{"formula": "BaNiO3", "sg": "P6_3mc", "case": "(0001) plane strained biaxially by +2%", "xc": "PET-OMat-S (machine-learned potential)", "atomic volume [Å3/atom]": 14.1, "observed": "unstrained BaNiO3 (P63mc): volume 13.20 Å³/atom (diffraction)"}
{"formula": "ScSbSe3", "sg": "P2_1/m", "case": "+1% [100] uniaxial strain", "xc": "rVV10", "atomic volume [Å3/atom]": 27.2}
{"formula": "Nb4NiRu", "sg": "P2/m", "xc": "PBEsol", "remark": "doubtful: it relaxed to a cell whose proportions differ from the given one's by over 8%", "atomic volume [Å3/atom]": 15.9}
{"formula": "Mo2RhNi", "sg": "Pmmm", "xc": "LDA", "atomic volume [Å3/atom]": 13.2}
{"formula": "AuSn", "sg": "I4/mmm", "xc": "r²SCAN", "atomic volume [Å3/atom]": 23.0, "observed": "AuSn (P63/mmc): volume 22.35 Å³/atom (diffraction)"}
{"formula": "InCu2PSe4", "sg": "I-42m", "xc": "WC", "atomic volume [Å3/atom]": 23.5}
{"formula": "Hf3ScP4", "sg": "P3m1", "xc": "r²SCAN", "atomic volume [Å3/atom]": 18.2}
{"formula": "MnCo3", "sg": "Pm-3m", "xc": "OFR2", "remark": "doubtful", "atomic volume [Å3/atom]": 10.7}
{"formula": "KClF2", "sg": "C2/m", "xc": "HSE06", "remark": "doubtful: it relaxed to a cell whose proportions differ from the given one's by over 8%", "atomic volume [Å3/atom]": 23.4}
{"formula": "PdPt3S4", "sg": "C2/m", "xc": "SOGGA", "atomic volume [Å3/atom]": 16.4}
{"formula": "Rb2ZrClI4Br", "sg": "I4mm", "xc": "r²SCAN", "atomic volume [Å3/atom]": 40.5}
{"formula": "Cu2CdGeS3Te", "sg": "Cm", "xc": "PBEsol", "atomic volume [Å3/atom]": 21.3}
{"formula": "V5Ni", "sg": "P2/m", "case": "+1.5% biaxial strain in the (001) plane", "xc": "BEEF-vdW", "atomic volume [Å3/atom]": 13.2}
{"formula": "tetragonal Ag2CdI4", "sg": "I-42m", "case": "(100) plane strained biaxially by -1.2%", "xc": "PBEsol", "atomic volume [Å3/atom]": 35.8}
{"formula": "Al3As2Sb", "sg": "I-4m2", "xc": "PET-OMat-S+D3(BJ) (machine-learned potential)", "atomic volume [Å3/atom]": 24.8}
{"formula": "SrZnPd2Ga", "sg": "I-4m2", "xc": "r²SCAN", "atomic volume [Å3/atom]": 20.1}